At the r2SCAN meta-GGA level, Ga2PSb [R3m] (remark: doubtful) shows a DOS within ~0.2 eV of E_F of 0.018 states/eV per atom.
At the DFT-LDA level, CoNi3 [R-3m] (under uniaxial strain of -1.5% in the [0001] direction) shows a DOS within ~0.2 eV of E_F of 1.281 states/eV per atom, an average band velocity magnitude at E_F of 2.794 10⁵ m/s, a spin polarization near E_F of -72.42 % and a maximum site-projected spin moment of 1.563 μ_B. Measurements on unstrained CoNi3 (Fm-3m) find an ordered moment of 1.9 μB (for Co, neutron diffraction).
According to BLYP, Pt5InPb [P4/mmm] has a DOS within ~0.2 eV of E_F of 0.446 states/eV per atom.
According to DFT-LDA, Al4As3 [R-3m] has a DOS within ~0.2 eV of E_F of 0.299 states/eV per atom.
According to WC, Ga2AlNAs2 [P3m1] has a DOS within ~0.2 eV of E_F of 0.074 states/eV per atom.
According to PBE+D3(BJ), Mn2Sb2Te5 [P-3m1] (+1.5% uniaxial deformation along [11-20], cell otherwise fixed) has a DOS within ~0.2 eV of E_F of 0.257 states/eV per atom, a spin polarization near E_F of 12.07 %, a maximum site-projected spin moment of 4.152 μ_B, a strain energy E_s of 1.138 meV per atom and a uniaxial stress (tension positive) of 1.020 GPa.
At the r2SCAN meta-GGA level, Ti3SeS2 [Cm] (+1.6% uniaxial strain along [100]) (remark: doubtful) shows a DOS within ~0.2 eV of E_F of 0.158 states/eV per atom.
According to PBE+D3(BJ), GeSnSe3Te [P3m1] has a DOS within ~0.2 eV of E_F of 0.360 states/eV per atom.
At the DFT (PBEsol) level, TiNbSi4 [F222] (under uniaxial strain of -0.8% in the [100] direction) shows a DOS within ~0.2 eV of E_F of 0.262 states/eV per atom, a strain energy E_s of 1.147 meV per atom and a uniaxial stress (tension positive) of -2.995 GPa.
According to r2SCAN meta-GGA, In2TeS [P4/mmm] has a DOS within ~0.2 eV of E_F of 0.468 states/eV per atom.
At the PBE+D3(BJ) level, SbVP2Cl2 [P-6m2] (on the lattice of SbVP2Br2) shows a DOS within ~0.2 eV of E_F of 0.536 states/eV per atom, a spin polarization near E_F of 0.95 % and a maximum site-projected spin moment of 0.197 μ_B.
According to DFT-LDA, TaGa3 [I4/mmm] (-1% (001) biaxial strain) has a DOS within ~0.2 eV of E_F of 0.178 states/eV per atom, a strain energy E_s of 3.694 meV per atom and a mean biaxial stress (tension positive) of -3.843 GPa.
At the WC level, Nb [Im-3m] (-1.5% biaxial strain in the (001) plane) shows a DOS within ~0.2 eV of E_F of 1.450 states/eV per atom and an average band velocity magnitude at E_F of 5.775 10⁵ m/s.
At the DFT (PBEsol) level, an ultrathin sheet of TiSSe shows a DOS within ~0.2 eV of E_F of 0.251 states/eV per atom.
According to WC, FeCoPtNi [Pmmm] has a DOS within ~0.2 eV of E_F of 0.718 states/eV per atom, an average band velocity magnitude at E_F of 3.701 10⁵ m/s, a spin polarization near E_F of -36.10 % and a maximum site-projected spin moment of 2.858 μ_B.
At the DFT (PBEsol) level, cubic VN (using the VC cell parameters) shows a DOS within ~0.2 eV of E_F of 0.866 states/eV per atom, an average band velocity magnitude at E_F of 4.288 10⁵ m/s, an isotropic shear modulus μ (Hill approximation) of 158.6 GPa, a modulus of elasticity (Hill average) of 405.3 GPa, an elastic constant C11 of 596.5 GPa and an elastic constant C12 of 157.8 GPa. When VN (Fm-3m) is measured, the C11 is 533 GPa (film, line-focus acoustic microscopy) and the C12 is 135 GPa (film, line-focus acoustic microscopy). When unstrained VN (Fm-3m) is measured, the shear modulus is 159 GPa (isotropic average). When unstrained VN (cubic, Fm-3m) is measured, the Young's modulus is 380 GPa (298 K).
At the DFT-LDA level, Ti3Co3GeSi2 [P-6] shows a DOS within ~0.2 eV of E_F of 0.789 states/eV per atom.
At the rVV10 level, Pt3SSe5 [P3m1] shows a DOS within ~0.2 eV of E_F of 0.215 states/eV per atom.
At the DFT (PBE) level, NiMo [P4/mmm] shows a DOS within ~0.2 eV of E_F of 1.095 states/eV per atom and an average band velocity magnitude at E_F of 3.816 10⁵ m/s.
At the DFT (PBE) level, CsCl-type RuAl (under uniaxial strain of -2.4% in the [110] direction) shows a DOS within ~0.2 eV of E_F of 0.790 states/eV per atom, an average band velocity magnitude at E_F of 5.529 10⁵ m/s, a strain energy E_s of 7.341 meV per atom and a uniaxial stress (tension positive) of -7.260 GPa.
At the RPBE level, ilmenite-type CoMnO3 (+1.6% (0001) biaxial strain) (remark: not the ground state) shows a DOS within ~0.2 eV of E_F of 0.604 states/eV per atom, a spin polarization near E_F of -66.06 % and a maximum site-projected spin moment of 2.777 μ_B.
At the r2SCAN meta-GGA level, Li2CdPb [Fm-3m] (using the Li2MgPb cell parameters) shows a DOS within ~0.2 eV of E_F of 0.318 states/eV per atom and an average band velocity magnitude at E_F of 10.48 10⁵ m/s.
At the DFT (PBE) level, TiVC2 [R-3m] shows a DOS within ~0.2 eV of E_F of 0.425 states/eV per atom and an average band velocity magnitude at E_F of 4.022 10⁵ m/s.
According to DFT-LDA, W3SiC4 [P-43m] has a DOS within ~0.2 eV of E_F of 0.514 states/eV per atom.